Simulation summary

r2SCAN gives Cu2HgGeSSe3 [Cm] (remark: doubtful: the gap is so narrow that the bands may be crossed or inverted) a calculated minimum direct energy gap of 0.062 eV.
When CuSiO3 (Pmma) is measured, a = 8.774, b = 2.833, c = 4.636 Å (orthorhombic, CuGeO3 type, powder, standard setting, X-ray diffraction, on the paper's own axes). r2SCAN+D3(BJ) gives copper metasilicate [Pmma] (remark: not the ground state) a lattice constant a of 8.596 Å, a unit cell dimension b of 2.829 Å and a c of 4.623 Å.